{"compound": "ThGeTe", "space_group": "I4/mmm", "system": "(001) face", "method": "DFT (r2SCAN)", "γ_surf [J/m2]": 0.25}
{"compound": "GdFe15InSi15O48", "space_group": "P1", "method": "r2SCAN+U", "remark": "the magnetic order is undecided", "magnetic polarization J [T]": 0.25, "magnetic energy difference ΔE = E_other − EFM (lowest-energy other order) [meV per magnetic atom]": -11}
{"compound": "Be2Zn", "space_group": "Fd-3m", "method": "DFT (r2SCAN)", "formation energy per atom [eV per atom]": 0.04}
{"compound": "TaFeGe", "space_group": "Pnma", "method": "DFT (r2SCAN)", "calculated VBM–CBM gap [eV]": 0.00}
{"compound": "HfNF", "space_group": "Pmmn", "method": "r2SCAN+rVV10", "magnetic moment [μ_B/atom]": 0.00}
{"compound": "Y6Hf12Ga4N9", "space_group": "C2/m", "method": "DFT (PBEsol)", "K0 [GPa]": 155}
{"compound": "FrScTe2", "space_group": "C2/c", "system": "(001) face", "method": "DFT (r2SCAN)", "IP [eV]": 5.19}
{"compound": "Si2P2H7", "space_group": "P-1", "method": "DFT (r2SCAN)", "K0 [GPa]": 3}
{"compound": "SrCoSi", "space_group": "P4/nmm", "method": "DFT (PBEsol)", "formation energy per atom [eV per atom]": -0.52}
{"compound": "BiVO4", "space_group": "P3_212", "method": "DFT (r2SCAN)", "average volume per atom [Å³/atom]": 17.3, "measured": "BiVO4 (Pbcn): volume 13.51 Å³/atom (diffraction)"}
{"compound": "TaVO4", "space_group": "Cmmm", "method": "DFT (r2SCAN)", "magnetic moment [μ_B/atom]": 0.00}
{"compound": "Re8Al7Si9", "space_group": "P4mm", "method": "DFT (r2SCAN)", "formation energy per atom [eV per atom]": -0.48}
{"compound": "NiSn2F6", "space_group": "Pa-3", "method": "r2SCAN+U", "formation energy per atom [eV per atom]": -2.35}
{"compound": "HgBe4Te5", "space_group": "I-4", "method": "r2SCAN+rVV10", "formation energy per atom [eV per atom]": -0.38}
{"compound": "Cd(SH)Br", "space_group": "P6_3mc", "system": "(10-11) face", "method": "r2SCAN+rVV10", "γ_surf [J/m2]": 0.30}
{"compound": "NaPaO3", "space_group": "P4/nmm", "system": "(001) face", "method": "r2SCAN+rVV10", "IP [eV]": 1.77}